Simulation summary

Compound, Space group, Case, experiment, Theory, Remark, Result
Zn2NCl, "P3m1, No. 156", -, -, vdW-DF-cx, -, lowest zone-centre optic mode frequency (negative when imaginary) 89.41 cm^-1
Zn3InGaO6, "R3m, No. 160", uniaxial [0001] strain of -1.5%, unstrained Zn3InGaO6 (R-3m): electron mass 0.2 m_e (Seebeck coefficient against carrier density), PBE, -, average electron effective mass 0.17 mₑ
Ge2Sb2S5, Cm, -, -, HSE06@PBE, -, calculated minimum direct band gap 0.601 eV
Ti3NbN4, "P4/mmm, No. 123", -, -, revPBE, -, V/N 10.1 Å³/atom
hexagonal diamond Si, "P6_3/mmc, No. 194", -, "band gap 1.2 eV (4-layer polytype, optical transmission)", HSE06@PBE, -, calculated bandgap energy 1.01 eV
Sr2CaMoO6, "Fm-3m, No. 225", -, -, PBEsol, -, average electron effective mass 0.82 mₑ
Pb2TiAsO6, "Fm-3m, No. 225", under 4 GPa, -, PBEsol, -, V/N 11.9 Å³/atom
BiSbTe3, "P2/m, No. 10", -, -, HSEsol, -, calculated bandgap energy 0.42 eV
TlW6O18, P6mm, -, -, PET-MAD-S 1.6 (machine-learned potential), -, V/N 14.5 Å³/atom
LiMnNbO4, "Imma, No. 74", -, -, r2SCAN, not the ground state; doubtful: it includes the strain energy of another functional's geometry, formation energy -2.35 eV per atom
Ta3SbO10, "Pm, No. 6", "uniaxial strain ∥ [100]: +1.6%, transverse dimensions constant", -, HSE06@PBE, -, calculated bandgap energy 3.57 eV
Cd4S3Se, "Pmm2, No. 25", (001) plane strained biaxially by -0.8%, -, Stillinger-Weber (force field), -, V/N 25.3 Å³/atom